Computed values

PBEsol gives RuYSr<sub>2</sub>O<sub>6</sub> in P4/mmm (remark: doubtful) an electronic density of states near the Fermi level (within about 0.2 eV) of 0.392 states/eV per atom and a spin polarization ratio near the Fermi energy of 44.06 %.
HSE06 gives AlPbMn<sub>2</sub> in P4/mmm an electronic density of states near the Fermi level (within about 0.2 eV) of 0.492 states/eV per atom and a spin polarization ratio near the Fermi energy of -43.76 %.
r2SCAN predicts that NiPd<sub>2</sub>CoSi<sub>4</sub> in Pm has an electronic density of states near the Fermi level (within about 0.2 eV) of 0.251 states/eV per atom.
TASK gives BaPd2Ga in R-3m an electronic density of states near the Fermi level (within about 0.2 eV) of 0.416 states/eV per atom and a ⟨v<sub>F</sub>⟩ of 6.063 10⁵ m/s.
Measurements on Mn3Sn (P63/mmc) find an ordered moment of 2.54 μB (single crystal, for Mn, single-crystal neutron diffraction at 300 K). PBEsol gives Mn3Sn in Pm-3n (remark: not the ground state) an electronic density of states near the Fermi level (within about 0.2 eV) of 1.542 states/eV per atom, a spin polarization ratio near the Fermi energy of 58.78 %, a largest atomic spin magnetic moment of 1.531 Bohr magnetons and an energy relative to the P63/mmc phase of 134.8 meV/atom.
HISS predicts that GaZr in Cmcm (using the ZrSi cell parameters) has an electronic density of states near the Fermi level (within about 0.2 eV) of 0.396 states/eV per atom and a ⟨v<sub>F</sub>⟩ of 6.023 10⁵ m/s.
HISS gives W<sub>5</sub>Al<sub>4</sub> in I4/mmm an electronic density of states near the Fermi level (within about 0.2 eV) of 0.418 states/eV per atom.
PBEsol gives GaZnAu<sub>6</sub> in Cmmm (under +2.25% shear between [010] and [100]) an electronic density of states near the Fermi level (within about 0.2 eV) of 0.288 states/eV per atom, a strain energy per atom of 1.220 meV/atom and a shearing stress (τ) of 1.004 GPa.
MS-PBEl gives Hf5WCo4 in P4/mmm an electronic density of states near the Fermi level (within about 0.2 eV) of 0.587 states/eV per atom, a spin polarization ratio near the Fermi energy of 31.78 % and a largest atomic spin magnetic moment of 1.361 Bohr magnetons.
LDA gives Ni<sub>3</sub>Pt<sub>2</sub>Y<sub>3</sub> in P-62m (using the Y<sub>3</sub>Pt<sub>2</sub>Au<sub>3</sub> cell parameters) an electronic density of states near the Fermi level (within about 0.2 eV) of 0.781 states/eV per atom.
HSE06 predicts that Ga<sub>4</sub>Cu<sub>2</sub>VZr in P4mm ([100] axis strained uniaxially by +1.5%) has an electronic density of states near the Fermi level (within about 0.2 eV) of 0.390 states/eV per atom, a strain energy per atom of 1.599 meV/atom and a stress along the uniaxial loading direction (positive for tension) of 2.189 GPa.
PBEsol gives RuPtP in F-43m an electronic density of states near the Fermi level (within about 0.2 eV) of 0.341 states/eV per atom and a ⟨v<sub>F</sub>⟩ of 8.489 10⁵ m/s.
PBEsol predicts that Al<sub>2</sub>NiFe in P4/mmm has an electronic density of states near the Fermi level (within about 0.2 eV) of 0.573 states/eV per atom, a ⟨v<sub>F</sub>⟩ of 3.114 10⁵ m/s, a G<sub>VRH</sub> of 110.2 GPa, a Young's modulus (Voigt–Reuss–Hill average) of 275.6 GPa, a single-crystal elastic constant C11 of 279.5 GPa and a single-crystal elastic constant C12 of 148.6 GPa.
PBEsol+SOC predicts that GaNiPtCu in P4/nmm (using the PtAuNiGa cell parameters) has an electronic density of states near the Fermi level (within about 0.2 eV) of 0.508 states/eV per atom.
r2SCAN predicts that Sn<sub>4</sub>PdRhBa<sub>2</sub> in Amm2 (-1.5% (100) biaxial strain) (remark: doubtful: the k-mesh, or the interpolation on it, may be too coarse) has an electronic density of states near the Fermi level (within about 0.2 eV) of 0.429 states/eV per atom.
HSE06 predicts that CrSi2-type Al<sub>2</sub>W has an electronic density of states near the Fermi level (within about 0.2 eV) of 0.551 states/eV per atom.